formula & space group & system & theory & remark & result & measured \\
\hline
SnPt$_4$Sr$_2$GeSi$_2$ & P$\bar{4}$m2 & 1 + 1 superlattice & HSE06 hybrid DFT & doubtful: the cells may differ in a second way, such as a distortion that only some of them made, so their differences needn't come from the stated change & N(E) within ~0.4 eV of E$_F$ 0.357 states/eV per atom & - \\
cubic SnNb$_3$ & - & - & PBEsol+DMFT & - & largest long-lived d-shell local moment in the paramagnetic state 0.176 μB; maximum instantaneous local moment of a d shell 1.745 μB; mass enhancement m*/m 1.133 & - \\
AuCsSeS & P2/m & 4 + 4 superlattice & r2SCAN meta-GGA & - & formation energy -0.72 eV atom⁻¹ & - \\
MoCrMg$_2$N$_4$ & P$\bar{3}$m1 & 2 + 2 superlattice & DFT-LDA & - & N(E) within ~0.4 eV of E$_F$ 0.091 states/eV per atom & - \\
WTa$_2$ & P4/mmm & - & r²SCAN+D3(BJ)-ATM & - & calculated band gap 0.00 eV & - \\
SrAsH & R3m & - & DFT (PBEsol) & - & calculated band gap 0.44 eV & - \\
Cr$_4$AsP & P4/mmm & 1 + 1 superlattice & DFT (PBEsol) & not the ground state & bulk modulus K 167 GPa & - \\
TaRu2In & Fm-3m & - & RPA@r²SCAN & - & formation energy -0.42 eV atom⁻¹ & - \\
HfTi$_2$CrC$_2$N$_2$ & Cm & 4 + 4 superlattice & PBEsol+DMFT & - & calculated band gap 0.00 eV & - \\
NbTiC & P$\bar{3}$m1 & 2 + 2 superlattice & r²SCAN+SOC & - & N(E) within ~0.4 eV of E$_F$ 0.733 states/eV per atom & - \\
Sn$_2$Ca$_3$Sr$_3$O & P$\bar{3}$m1 & 2 + 2 superlattice & MACE-MPA-0 (machine-learned potential) & - & modulus of rigidity (Hill average) 21.45 GPa; Hill-averaged Young's modulus 52.65 GPa; elastic tensor component C$_{11}$ 74.62 GPa; elastic tensor component C$_{12}$ 22.26 GPa; elastic tensor component C$_{13}$ 10.76 GPa; elastic tensor component C$_{33}$ 57.60 GPa & - \\
HfZr$_2$GeO$_8$ & P$\bar{1}$ & 2 + 2 superlattice & HSE06 hybrid DFT & - & 50th-percentile optical transition energy 10.44 eV & - \\
ScSF & P4/nmm & - & TASK & - & effective mass of electrons 0.51 m0 & - \\
FeCu$_3$Se$_2$S$_2$ & P$\bar{4}$2m & 2 + 2 superlattice & r2SCAN meta-GGA & - & formation energy -0.34 eV atom⁻¹ & - \\
CoRhMo$_2$ & I4/mmm & - & HSE06 hybrid DFT & - & formation energy 0.13 eV atom⁻¹ & - \\
WMoBa$_2$O$_8$ & P2/c & 2 + 2 superlattice & PET-OMat-S (machine-learned potential) & - & modulus of rigidity (Hill average) 22.82 GPa; Hill-averaged Young's modulus 60.06 GPa; Poisson's ratio (Voigt–Reuss–Hill average) 0.316; v$_L$ (polycrystal) 3.972 km s⁻¹; transverse elastic wave velocity in the polycrystal 2.060 km s⁻¹; elastic Debye temperature θ$_D$ 264.1 K & - \\
Rh6IrPt & P4/nmm & 2 + 2 superlattice & PET-MAD-S 1.6 (machine-learned potential) & - & bulk modulus K 256 GPa & - \\
Po$_3$Bi$_2$ & - & freestanding sheet, two layers, turned 180°, Po over a deeper Po & TM & - & ionization potential 4.63 eV & - \\
GaAlNi$_2$Fe$_4$ & P$\bar{4}$m2 & 1 + 1 superlattice & PET-OMat-S (machine-learned potential) & - & formation energy -0.22 eV atom⁻¹ & - \\
Cr3Cu & Pm-3n & - & HSE06 hybrid DFT & doubtful: it includes the strain energy of another functional's geometry & formation energy 1.19 eV atom⁻¹ & - \\
RuVTa$_2$ & P4/mmm & - & PET-OMat-S (machine-learned potential) & - & elastic tensor component C$_{44}$ 88.16 GPa; frequency of the highest optical mode at Γ in the computed cell 286.9 cm⁻¹; Poisson's ratio (Voigt–Reuss–Hill average) 0.318; v$_L$ (polycrystal) 5.059 km s⁻¹; transverse elastic wave velocity in the polycrystal 2.612 km s⁻¹; elastic Debye temperature θ$_D$ 346.8 K & - \\
A15 AuTi$_3$ & - & - & PET-OMAD-S (machine-learned potential) & - & volume per atom 16.0 Å3/atom & volume 16.54 Å³/atom (diffraction) \\
CsGeI$_3$ & R3m & - & HSE06@PBE & doubtful: the k-mesh, or the interpolation on it, may be too coarse & calculated band gap 1.04 eV & band gap 1.6 eV \\
Rh$_4$La$_2$Si$_4$ON & P4/nmm & 2 + 2 superlattice & SevenNet-l3i5 (machine-learned potential) & - & volume per atom 16.5 Å3/atom & - \\
Zn2C & Fm-3m & - & HSE06 hybrid DFT & - & volume per atom 11.6 Å3/atom & - \\
TaCoNiAl & P3m1 & 3 + 3 superlattice & PBEsol+SOC & - & net magnetization 0.22 Bohr magnetons per atom & - \\
HfTiPd6 & P4/mmm & 1 + 1 superlattice & HSE06 hybrid DFT & - & N(E) within ~0.4 eV of E$_F$ 0.427 states/eV per atom & - \\
GaAl$_4$Mn$_2$Ge & P$\bar{3}$m1 & 2 + 2 superlattice & DFT (PBEsol) & - & density 5.214 g/cc; mean nearest-neighbour distance 2.470 angstrom; a 4.090 angstrom; unit-cell parameter c 15.83 angstrom; mean separation ⟨d⟩ between germanium and its 3 closest neighbors 2.362 angstrom; mean separation ⟨d⟩ between gallium and its 3 closest neighbors 2.362 angstrom & - \\
NbS2H & - & sheet, two layers, parallel, S over H & rev-vdW-DF2 & doubtful & ionization potential 6.38 eV & - \\
NiPtFe & P$\bar{6}$m2 & - & PBEsol+DMFT & - & calculated band gap 0.00 eV & - \\
NbPd2Al & P63/mmc & - & DFT (PBEsol) & - & volume per atom 15.9 Å3/atom & - \\
Ga$_2$CuNi$_3$Hf$_2$ & P3m1 & - & DFT-LDA & - & calculated band gap 0.00 eV & - \\